When La2Mn2O3Se2 (I4/mmm) is measured, the optical gap is 1.38 eV (powder, absorption onset). HSE03 predicts that La2Mn2O3Se2 [I4/mmm] (remark: doubtful: the step to a band edge, which was taken from another method's bands, may not hold here) has a calculated band gap of 2.3 eV. Experimentally, MoSeS (P3m1) has a band gap of 1.96 eV (film, 1 layer, 13 K, scanning tunnelling spectroscopy). HSE06@PBE predicts that MoSeS [#187] (+1.5% equibiaxial strain in (0001)) has a calculated band gap of 0.9 eV. GGA-PBE gives LiSbO2 [P4mm] a calculated band gap of 1.3 eV. HSE06@PBE gives MgS [#186] a calculated band gap of 4.4 eV. HSE predicts that Al₄PSbAs₂ [#82] (+2.4% equibiaxial strain in (110)) has a calculated band gap of 1.6 eV. GGA-PBEsol predicts that CdZn₅O₆ [#25] has a calculated band gap of 0.4 eV. HSE03 gives InGaAsP [#6] a calculated band gap of 0.8 eV. GGA-PBE gives AlBNAs [#160] a calculated band gap of 0.3 eV. HSE06@PBE predicts that 3R-MoS₂ [#160] has a calculated band gap of 1.2 eV. HSEsol predicts that Sc₃InN₄ [#12] (at a pressure of 6 GPa) has a calculated band gap of 2.0 eV. GGA-PBEsol gives InAg₇O₄ [#12] (+1.5% equibiaxial strain in (001)) a calculated band gap of 0.0 eV. rev-vdW-DF2 gives ScAl₂BN₄ [#156] a calculated band gap of 0.5 eV.